DFT results

HSE06 run on tetragonal copper zinc iodide Cu2ZnI4 (space group I-42m, #121), calcium at the copper position, 1 in 10 finished: calculated maximum gap around the Fermi energy = 2.788 eV, calculated E_LUMO − E_HOMO = 0.000 eV [expt.: Cu2ZnI4 (I-42m): band gap = 3.1 eV (film, optical absorption)]
HSE06 run on tetragonal hafnium nickel antimonide HfNi6Sb (space group P4/mmm, #123) finished: near-Fermi-level density of states (DOS, window half-width ≈ 0.4 eV) = 0.350 states/eV per atom
BEEF-vdW run on β-TaLi3O4 (space group C2/c, #15) (remark: doubtful: it includes the strain energy of another functional's geometry) finished: ΔH_f = -2.57 eV per atom
LDA run on monoclinic Si(100) surface (space group C2/m, #12), 12.0 Å film, hydrogen-capped (remark: doubtful: it includes the strain energy of another functional's geometry) finished: surface energy γ relative to the bulk crystal and gas-phase H2 = 0.010 J/m²
HISS run on tetragonal intermetallic TiAu2(101) surface (space group I4/mmm, #139), 6.3 Å film finished: near-Fermi-level density of states (DOS, window half-width ≈ 0.2 eV) = 0.433 states/eV per atom, near-E_F spin polarization = 17.46 %, largest atomic spin magnetic moment = 1.033 μB
WC run on r-Al2Ti(001) surface, 6.0 Å film (remark: doubtful: it includes the strain energy of another functional's geometry) finished: specific surface energy = 1.74 J/m²
r2SCAN run on tetragonal intermetallic HfAg4Zn5 (space group P4/mmm, #123) finished: near-Fermi-level density of states (DOS, window half-width ≈ 0.2 eV) = 0.342 states/eV per atom
LDA run on hexagonal zirconium niobium aluminum carbide ZrNbAlC (space group P-6m2, #187) finished: near-Fermi-level density of states (DOS, window half-width ≈ 0.4 eV) = 0.393 states/eV per atom
HSE06 run on monoclinic intermetallic AgIn (space group P2_1/m, #11) (remark: doubtful: it includes the strain energy of another functional's geometry) finished: ΔH_f = -0.02 eV per atom
DSH run on hexagonal TeO3 (space group P6_322, #182), neutral vacancy on the tellurium sublattice, 48-atom cell finished: calculated maximum gap around the Fermi energy = 2.957 eV, calculated E_LUMO − E_HOMO = 2.957 eV, total magnetic moment per cell = 6 μB, largest atomic spin magnetic moment = 0.872 μB [expt.: undoped TeO3 (R-3c): band gap = 3.1 eV (reanalysis of a published diffuse reflectance spectrum)]
r2SCAN+SOC run on tetragonal intermetallic SrY4Rh5(110) surface (space group P4/mmm, #123), 9.6 Å film finished: workfunction = 3.40 eV
MACE-MPA-0 (machine-learned potential) run on rhombohedral intermetallic Co5Pd3 (space group R3m, #160) (remark: without LO-TO splitting) finished: top zone-centre optical mode = 232 1/cm